Simulation summary

Formula, Symmetry, System, expt., Theory, Remark, Result
spinel CdFe2O4, -, -, band gap = 2.3 eV, revPBE, -, computed band gap 0.6 eV
ErBiW2O9, #62, -, "volume = 13.79 Å³/atom (293 K, diffraction)", BEEF-vdW, -, volume 14 Å³ per atom
cubic Laves phase HoPt2, -, -, -, optB88-vdW, -, formation energy -1.1 eV per atom
Ta4AlC3 MAX phase, -, -, "volume = 12.64 Å³/atom (293 K, diffraction)", r²SCAN+rVV10, -, volume 13 Å³ per atom
forsterite (Mg2SiO4), #62, -, "formation enthalpy = -2172 kJ/mol (orthorhombic, 298 K)", vdW-DF2, -, formation energy -3.1 eV per atom
Hg3AsS4Cl, #186, -, -, B3LYP, it relaxed far from the starting structure, formation energy -0.2 eV per atom
SrGa2S4, #70, -, "a = 12.222, b = 20.501, c = 20.843 Å (orthorhombic layered, single crystal, 293 K, Fddd setting, single-crystal XRD, on the paper's own axes)", r²SCAN-L, -, lattice constant a 12.272 Å; lattice constant b 20.570 Å; lattice constant c 20.969 Å
GdAl2, Fd-3m, -, -, AM05, -, spin moment of Gd 7.12 μB
CeNi2Al3, P6/mmm, -, -, DFT (r2SCAN), -, cohesive energy 4.62 eV per atom
SbSeI, Pnma, -, -, DFT (r2SCAN), the highest polar mode's, TO phonon at Γ 222 cm⁻¹
rocksalt AgF, #225, -, a = 4.93 Å (NaCl type), r²SCAN0, -, lattice constant a 4.921 Å
Nb2SnC MAX phase, P63/mmc, -, "a = 3.239, c = 13.87 Å (211 MAX phase, hexagonal, powder, 300 K, synchrotron XRD)", BEEF-vdW, -, lattice constant a 3.268 Å; lattice constant c 13.941 Å
SrMgF4, #4, geometry: r2SCAN, -, "G0W0@r²SCAN, plus r²SCAN's shift by spin-orbit coupling", -, computed least direct gap 11.58 eV
rocksalt RbI, #225, -, "electronic permittivity = 2.714 (at 589 nm, at sodium D line, not extrapolated to infinite wavelength)", HSE06+D3, -, electronic permittivity 2.74
cubic Sc2O3, -, -, a = 9.849 Å (cubic C-type (bixbyite)), optB88-vdW, -, lattice constant a 9.858 Å
MnGeAs2, #122, geometry: r2SCAN, -, G0W0@r²SCAN, -, computed band gap 1.6 eV
δ′-LiAl3, -, -, -, HSEsol, -, elastic constant C33 151 GPa; elastic constant C44 41.4 GPa; elastic constant C66 41.4 GPa
6H-perovskite Ba3ZnSb2O9, -, -, -, DFT (LDA), -, formation energy -2.4 eV per atom
fluorite-type HgF2, -, -, volume = 14.17 Å³/atom (diffraction), hybrid DFT (HSE06), -, volume 14 Å³ per atom
Cs2AgBiBr6, Fm-3m, -, "highest zone-centre phonon = 175 cm⁻¹ (single crystal, Raman spectroscopy at 532 nm)", BEEF-vdW, without LO-TO splitting, highest zone-center phonon frequency 157 cm⁻¹
Ta, Im-3m, -, "C44 = 82.55 GPa (cubic, single crystal, 298 K)", SCAN, -, elastic constant C33 285 GPa; elastic constant C44 52.7 GPa; elastic constant C66 52.7 GPa
H3PO4, P21/c, -, -, revPBE, it relaxed far from the starting structure, lattice constant a 6.115 Å; lattice constant b 4.959 Å; lattice constant c 14.419 Å; cell angle β 95.09 degrees
ThOTe, #129, -, -, vdW-DF-cx, -, formation energy -2.7 eV per atom
D024 HfPd3, -, -, "a = 5.593, c = 9.193 Å (D0_24)", r²SCANh, -, lattice constant a 5.611 Å; lattice constant c 9.207 Å
hexagonal NbSi2, -, -, "formation enthalpy = -138.1 kJ/mol (hexagonal, 298 K)", DFT (PBEsol), -, formation energy -0.7 eV per atom
B1 LiCl, -, -, "a = 5.13 Å (rock-salt (B1), 298 K)", DFT (LDA), -, lattice constant a 4.964 Å
La2Zr2O7 pyrochlore, -, -, -, RPBE, -, elastic constant C33 251 GPa; elastic constant C44 79.0 GPa; elastic constant C66 79.0 GPa
Ba2GdNbO6, I4/m, -, -, DFT (LDA), -, formation energy -3.4 eV per atom
TmPO4, #141, -, "bulk modulus = 135 GPa (zircon, high-pressure powder XRD)", r²SCAN+D4, -, bulk modulus 169 GPa
kesterite-type Cu2ZnGeS4, -, -, "a = 5.342, c = 10.51 Å (X-ray diffraction)", LAK, -, lattice constant a 5.402 Å; lattice constant c 10.670 Å
fluorite-type SrF2, -, geometry: r2SCAN, "refractive index = 1.413 (single crystal, at 5000 nm)", "r²SCAN with independent particles and G0W0's gap, at 589 nm", -, refractive index 1.42; birefringence 0.000
zincblende InAs, -, after r2SCAN+rVV10 structural relaxation, band gap = 0.36 eV (zinc blende), DD-r²SCANH, "without spin–orbit coupling, which may invert its bands", computed band gap 0.4 eV